{"compound": "AgAuCdSiS4", "space_group": "No. 82", "method": "GGA-PBEsol", "formation energy [eV/atom]": -0.39}
{"compound": "zinc sulphide (ZnS)", "space_group": "No. 156", "system": "+1% (10-10) biaxial strain", "method": "Stillinger-Weber (force field)", "volume [Å³/atom]": 19.9, "measured": "unstrained ZnS (8-layer polytype, P63mc): volume 19.71 Å³/atom (diffraction)"}
{"compound": "monoclinic Cu2SiS3", "system": "under 2.5 GPa pressure", "method": "r²SCAN", "hole mass (harmonic mean over directions) [m_e]": 0.707}
{"compound": "CoCuAl4O8", "space_group": "No. 216", "method": "r2SCAN+rVV10", "density of states within about 0.4 eV of the Fermi level [states/eV per atom]": 0.401, "spin polarisation near the Fermi level [%]": -97.82, "largest spin moment on one atom [μB]": 2.635}
{"compound": "Ba2GaVO6", "space_group": "Fm-3m", "method": "PET-MAD-S 1.6 (machine-learned potential)", "longitudinal speed of sound in a polycrystal [km/s]": 6.817, "transverse speed of sound in a polycrystal [km/s]": 3.961, "elastic Debye temperature [K]": 566.9}
{"compound": "MgV2O2F8", "space_group": "No. 12", "method": "HSE06+D3", "calculated smallest direct gap [eV]": 5.491}
{"compound": "C4H8N2O2Se", "space_group": "P-1", "system": "-3% uniaxial strain along [010]", "method": "r2SCAN+D3(BJ)", "remark": "doubtful", "hole mass (harmonic mean over directions) [m_e]": 3.522}
{"compound": "BaPtN", "space_group": "P42/mmc", "system": "+4.5% shear strain between [100] and [001]", "method": "BEEF-vdW", "density of states within about 0.2 eV of the Fermi level [states/eV per atom]": 0.329, "energy relative to the unstrained cell [meV/atom]": 4.127, "shear stress [GPa]": 1.358}
{"compound": "Sr2MnWO6", "space_group": "No. 14", "method": "r2SCAN+rVV10", "remark": "not the ground state", "volume [Å³/atom]": 12.7, "measured": "volume 12.92 Å³/atom (diffraction)"}
{"compound": "Ti2Pd4Ni2B", "space_group": "No. 139", "method": "PBEsol+SOC", "magnetic moment [μB/atom]": 0.27}
{"compound": "Ga5PAs4", "space_group": "Imm2", "method": "LDA", "calculated band gap [eV]": 0.68, "measured": "GaP0.2As0.8 (alloy, F-43m): band gap 1.65 eV (300 K, direct, electroreflectance)"}
{"compound": "AgCuAl2S4", "space_group": "No. 121", "system": "+1% (001) biaxial strain", "method": "HSE", "lattice constant a [Å]": 5.347, "lattice constant c [Å]": 11.21, "density [g/cm³]": 3.666, "mean distance to the nearest neighbour [Å]": 2.320, "shortest distance from Al to its first shell of neighbours [Å]": 2.282, "longest distance from Al to its first shell of neighbours [Å]": 2.282}